Calculated properties

Within HSE06 hybrid DFT, Cu₃FeO₆ (Cmmm) is found to have a calculated minimum direct band gap of 1.84 eV.
Within HSE06 hybrid DFT, La2NHTe (I-4m2) is found to have a calculated minimum direct band gap of 1.47 eV, a calculated band gap including spin-orbit coupling of 1.19 eV and a calculated min. direct gap (incl. SOC) of 1.19 eV.
Within HSE06 hybrid DFT, Sm₃Si₆N₁₁ (P4bm) (remark: 4f levels left out) is found to have a calculated minimum direct band gap of 4.21 eV.
Ba₂TmO₃Cl (P4/nmm) was studied in HSE06 hybrid DFT (remark: 4f levels left out), where its calculated minimum direct band gap equals 4.98 eV.
RbSmGeSe₄ (P2₁2₁2₁) was studied in HSE06 hybrid DFT (remark: 4f levels left out), where its calculated minimum direct band gap equals 2.54 eV. In the lab, RbSmGeSe4 (P212121) shows a band gap of 2.2 eV.
Within HSE06 hybrid DFT, SrYAuS₃ (P2₁/m) is found to have a calculated minimum direct band gap of 0.88 eV, a calculated band gap including spin-orbit coupling of 0.84 eV and a calculated min. direct gap (incl. SOC) of 0.84 eV.
Within HSE06 hybrid DFT, PmYNb₂O₈ (I-4) (remark: 4f levels left out) is found to have a calculated minimum direct band gap of 5.63 eV.
Sr3BCNCl2 (Pnma) was studied in HSE06 hybrid DFT, where its calculated minimum direct band gap equals 2.75 eV and its calculated band gap including spin-orbit coupling equals 2.75 eV.
Within r2SCAN+rVV10, C₇H₂NBr₂Cl (P2₁/m) is found to have a calculated minimum direct band gap of 3.34 eV.
Within HSE06 hybrid DFT, Sn₂P₅O₁₅ (Pc) is found to have a calculated minimum direct band gap of 1.78 eV and a calculated band gap including spin-orbit coupling of 1.78 eV.
K₂LaUTe₄ (P2/m) was studied in HSE06 hybrid DFT, where its calculated minimum direct band gap equals 1.22 eV.
Within r2SCAN+rVV10, NaInGeSe₄ (I-4) is found to have a calculated minimum direct band gap of 2.20 eV.
Within HSE06 hybrid DFT, NaCuGa₂Se₄ (I-4) is found to have a calculated minimum direct band gap of 1.80 eV and a calculated band gap including spin-orbit coupling of 1.78 eV.
Within GW (G0W0 from r2SCAN), BaBiO₂Cl (Cmcm) is found to have a calculated minimum direct band gap of 5.04 eV, a quasi-particle pole strength at the valence band top of 0.78, a quasiparticle residue at the bottom of the conduction band of 0.84, a calculated band gap including spin-orbit coupling of 4.71 eV and a calculated min. direct gap (incl. SOC) of 4.74 eV. In the lab, BaBiO2Cl (Cmcm) shows a band gap of 3.71 eV (powder, UV-vis diffuse reflectance).
LaMg₃As₃ (P6₃/mmc) was studied in r2SCAN+rVV10, where its calculated minimum direct band gap equals 1.56 eV.
SrPbZn2O2S2 (P3m1) was studied in HSE06 hybrid DFT, where its calculated minimum direct band gap equals 3.37 eV, its calculated band gap including spin-orbit coupling equals 3.16 eV and its calculated min. direct gap (incl. SOC) equals 3.19 eV.